Zn, (0001) film, about 7 Å thick, with silver in place of the outermost zinc | MS2 (remark: doubtful) | work function Φ 4.81 eV
rhombohedral ordered Ga0.4Al0.6As0.8Sb0.2 in R3m | PET-OMat-S (machine-learned potential) | ΔH_f -0.33 eV/atom
trigonal BAl3P2As2 in P3m1, neutral antisite Al on the As sublattice (Al_{As}) (next to 1 Al and 3 B), supercell size: 32 atoms, reference: pure elements | DFT-LDA | formation energy 1.93 eV
ordered TaTe0.5S1.5, sheet | GGA-PBEsol | work function Φ 5.40 eV
tetragonal LaBiAl2O6 in I-42m, neutral La monovacancy (V_{La}), cell size N_atoms = 40 | GGA-PBEsol | avg. 1NN radial relaxation around the defect (+ outward, − inward) 0.099 Å | largest atomic shift in the host crystal 0.172 Å
Cu2InAlO4 in C2/m, under -0.5% of biaxial strain in the (001) plane (on the ordered crystal's own axes) | HSE06 hybrid DFT | calculated largest gap near E_F 2.386 eV | calculated gap between the highest occupied and lowest unoccupied levels 2.386 eV
trigonal TaSi4C5 in P3m1, neutral interstitial O (O_{i}), cell size N_atoms = 40 | GGA-PBEsol (remark: doubtful) | average DOS within approximately ±0.4 eV of the Fermi level 0.146 states/eV per atom
(10-10)-oriented 6H-ZnS surface in P63mc, 4.4 Å thick film | DFT-LDA | IP 4.89 eV [observed: ZnS (phase not stated): ionisation energy 7.6 eV]
SrMnO3 in P63/mmc | GGA-PBE (remark: not the ground state) | magnetization M 0.60 μB per atom
InGaP2 in Pmn21, (100) surface, 4.0 Å film | HSE06@PBE | calculated minimum vertical band gap 2.696 eV [observed: bulk InGaP2 (alloy, F-43m): band gap 1.9 eV (295 K)]
triclinic ordered Hf0.5Zr0.5VS4 in P1 | GGA-PBEsol | ΔH_f -1.07 eV/atom
trigonal GeSi2 in P3m1, Al replacing Ge (Al_{Ge}) (site 2 of 2), 1/8 substitution | HSEsol (remark: doubtful) | net spin magnetisation per cell 0.000 Bohr magnetons | max. atomic spin moment m_s 0.000 Bohr magnetons